DFT results

Task: estimate the MACE-MPA-0 (machine-learned potential) result for monoclinic CoNi3Ge2Si2 (Pm).
Answer: V/N 12.7 Å^3/atom

Q: What does LDA+SOC give for Ti2PSb (P63/mmc) (+2% uniaxial strain along [11-20])?
A: The V/N is 17.2 Å^3/atom.

Task: estimate the PBEsol result for Hf2ZrTiO8 (Pm).
Answer: V/N 19.6 Å^3/atom

Q: What does PBEsol give for tetragonal CoNi5Al (I4mm)?
A: The V/N is 10.8 Å^3/atom.

Task: estimate the LDA result for TaNbWMo (F-43m) (+2.25% uniaxial strain along [001]).
Answer: V/N 16.2 Å^3/atom

Q: What does SevenNet-l3i5 (machine-learned potential) give for cubic Ca6Ga2O (Fm-3m)?
A: The V/N is 25.5 Å^3/atom.

Q: What does MACE-MPA-0 (machine-learned potential) give for α-B2O3 (P3121) (started as P3121)?
A: The V/N is 10.2 Å^3/atom.
In the lab, B2O3 (P3121) shows a volume of 9.05 Å³/atom (diffraction).

Task: estimate the MACE-MPA-0 (machine-learned potential) result for rhombohedral In2Al3AsP4 (R3m) (-0.8% biaxial strain in the (0001) plane).
Answer: V/N 23.1 Å^3/atom

Q: What does PBEsol give for TaMoPt4 (Pmmm)?
A: The V/N is 15.2 Å^3/atom.

Task: estimate the rVV10 result for monoclinic Si2H7NS (Cc) (+0.75% biaxial strain in the (001) plane).
Answer: V/N 12.3 Å^3/atom

Q: What does HSE06 give for RhPt8 (I4/mmm) (-1.5% uniaxial strain along [001])?
A: The V/N is 14.9 Å^3/atom.

Task: estimate the r2SCAN+rVV10 result for hexagonal AlB3N3As (P-6m2).
Answer: V/N 14.6 Å^3/atom

Q: What does WC give for B2 HfRu (Pm-3m)?
A: The V/N is 16.6 Å^3/atom.
In the lab, it shows a volume of 16.90 Å³/atom (diffraction).

Task: estimate the BEEF-vdW result for trigonal Li7Au2 (P-31m).
Answer: V/N 17.2 Å^3/atom

Task: estimate the HSE06+D3 result for SrMgBi4O8 (Cm).
Answer: V/N 17.1 Å^3/atom

Task: estimate the PET-OMat-S (machine-learned potential) result for orthorhombic Co3Ni3GeSi5 (Pmm2) (-1.5% biaxial strain in the (001) plane).
Answer: V/N 11.5 Å^3/atom